{"compound": "RhTeBr", "space_group": "C2/m", "method": "rev-vdW-DF2", "hole mass (harmonic mean over directions) [m_e]": 0.766}
{"compound": "KAlS2", "space_group": "C2", "method": "HSE06 hybrid DFT", "remark": "doubtful", "hole mass (harmonic mean over directions) [m_e]": 2.476}
{"compound": "K3Na2AuO2Te", "space_group": "P-4m2", "system": "-2% biaxial strain in the (001) plane", "method": "r2SCAN meta-GGA", "hole mass (harmonic mean over directions) [m_e]": 1.463, "energy relative to the unstrained cell [meV/atom]": 3.955, "mean in-plane stress, positive in tension [GPa]": -1.230}
{"compound": "MgZn3Se4", "space_group": "Cc", "method": "r2SCAN+D3(BJ)-ATM", "hole mass (harmonic mean over directions) [m_e]": 0.371, "energy relative to the Cm order with 42% unlike pairs [meV/atom]": -1.233}
{"compound": "delta-Lu6UO12", "method": "PBEsol+U+D3(BJ)-ATM", "remark": "doubtful", "hole mass (harmonic mean over directions) [m_e]": 2.392}
{"compound": "RbYBiH", "space_group": "R3m", "method": "r2SCAN meta-GGA", "remark": "doubtful", "hole mass (harmonic mean over directions) [m_e]": 1.508}
{"compound": "FeSi2", "space_group": "Cmce", "system": "-3% biaxial strain in the (010) plane, other dimensions held", "method": "r2SCAN meta-GGA", "hole mass (harmonic mean over directions) [m_e]": 0.286, "energy relative to the unstrained cell [meV/atom]": 34.94, "mean in-plane stress, positive in tension [GPa]": -16.44, "measured": "unstrained FeSi2 (Cmce): hole mass 0.9 m_e (multi-band fit to Udono's measured conductivity)"}
{"compound": "MgV2O5", "space_group": "Cmcm", "system": "+1.2% [001] uniaxial strain", "method": "r2SCAN meta-GGA", "remark": "doubtful", "hole mass (harmonic mean over directions) [m_e]": 5.327}
{"compound": "KAg3ZnC6N6", "space_group": "P312", "method": "HLE16", "hole mass (harmonic mean over directions) [m_e]": 1.735}
{"compound": "SbB3N4", "space_group": "Cm", "system": "lattice parameters set to AlB3N4 values", "method": "DFT-LDA", "remark": "doubtful: the gap is so narrow that the bands may be inverted", "hole mass (harmonic mean over directions) [m_e]": 0.989}
{"compound": "In2HfBr5I", "space_group": "I4mm", "method": "DFT-LDA", "hole mass (harmonic mean over directions) [m_e]": 0.812}
{"compound": "CsLi2Br3", "space_group": "P-4m2", "method": "AM05", "remark": "doubtful", "hole mass (harmonic mean over directions) [m_e]": 1.832}
{"compound": "SnO (tin monoxide)", "space_group": "Pmn21", "system": "biaxial ε_∥ = -1%, (100) plane", "method": "r2SCAN+D3(BJ)", "hole mass (harmonic mean over directions) [m_e]": 0.731}
{"compound": "RbAsS3", "space_group": "Immm", "method": "mBJ", "hole mass (harmonic mean over directions) [m_e]": 1.569}
{"compound": "Na3AuTe2", "space_group": "I4132", "method": "DFT (PBEsol)", "remark": "doubtful", "hole mass (harmonic mean over directions) [m_e]": 1.965}
{"compound": "WMo3S6Se2", "space_group": "Imm2", "system": "[001], [100] shear strain component = +1.8%", "method": "rev-vdW-DF2", "hole mass (harmonic mean over directions) [m_e]": 0.816, "energy relative to the unstrained cell [meV/atom]": 1.534, "shear stress [GPa]": 1.475}
{"compound": "phenanthrene (C14H10)", "system": "under 2 GPa", "method": "PBEsol+D3(BJ)", "hole mass (harmonic mean over directions) [m_e]": 1.847}
{"compound": "CBrAs", "space_group": "R3m", "method": "MS-B86bl", "hole mass (harmonic mean over directions) [m_e]": 1.510}
{"compound": "Pb3GeS3Se", "space_group": "R3m", "system": "on the lattice of Pb3SnS3Se", "method": "DFT (PBEsol)", "hole mass (harmonic mean over directions) [m_e]": 0.139}
{"compound": "rhombohedral Lu6MoO12", "system": "-2% [0001] uniaxial strain", "method": "DFT (PBEsol)", "hole mass (harmonic mean over directions) [m_e]": 2.019, "energy relative to the unstrained cell [meV/atom]": 3.992, "uniaxial stress, positive in tension [GPa]": -4.891}
{"compound": "GeBr3", "space_group": "R-3", "method": "DFT-LDA", "hole mass (harmonic mean over directions) [m_e]": 1.319}
{"compound": "Al4As3Sb", "space_group": "R3m", "system": "+2% [0001] uniaxial strain", "method": "LAK", "hole mass (harmonic mean over directions) [m_e]": 0.277, "energy relative to the unstrained cell [meV/atom]": 4.062, "uniaxial stress, positive in tension [GPa]": 2.571}
{"compound": "Sr2ZrTiO6", "space_group": "P4/mmm", "method": "TASK", "remark": "doubtful", "hole mass (harmonic mean over directions) [m_e]": 1.338}
{"compound": "Mg4CdSnS6", "space_group": "P2/m", "system": "lattice parameters set to Mg4CdZnS6 values", "method": "TASK", "hole mass (harmonic mean over directions) [m_e]": 0.611}
{"compound": "N (nitrogen)", "space_group": "P42/mnm", "method": "r2SCAN+D3(BJ)", "remark": "doubtful", "hole mass (harmonic mean over directions) [m_e]": 5.356}
{"compound": "C6H6S6", "space_group": "P21/c", "system": "at 6 GPa", "method": "rVV10", "remark": "doubtful", "hole mass (harmonic mean over directions) [m_e]": 1.856}
{"compound": "C6H9N3S2", "space_group": "P21", "system": "+3% biaxial strain in the (001) plane", "method": "HSE06+D3(BJ)", "remark": "doubtful", "hole mass (harmonic mean over directions) [m_e]": 3.363}
{"compound": "Na2ZnBr4", "space_group": "Cmmm", "system": "(001) biaxial strain, ε_∥ = +2%, ε_⊥ = 0", "method": "GLLB-SC", "remark": "doubtful", "hole mass (harmonic mean over directions) [m_e]": 1.434}
{"compound": "TlAuCdS2", "space_group": "P2/c", "system": "lattice parameters set to TlAgCdS2 values", "method": "DFT (PBEsol)", "hole mass (harmonic mean over directions) [m_e]": 0.856, "shear modulus (Hill average) [GPa]": 6.73, "Young's modulus (Hill average) [GPa]": 18.70, "Poisson's ratio (Hill average)": 0.389, "longitudinal speed of sound in a polycrystal [km/s]": 2.188}
{"compound": "SnBrI", "space_group": "Pnma", "method": "r2SCAN+rVV10", "remark": "doubtful", "hole mass (harmonic mean over directions) [m_e]": 0.584}
{"compound": "C4H10N2O2", "space_group": "Pnma", "method": "PBEsol+D3(BJ)", "hole mass (harmonic mean over directions) [m_e]": 3.086}
{"compound": "C6H6N2O4S", "space_group": "Cc", "system": "under 3 GPa", "method": "rVV10", "remark": "doubtful", "hole mass (harmonic mean over directions) [m_e]": 2.273}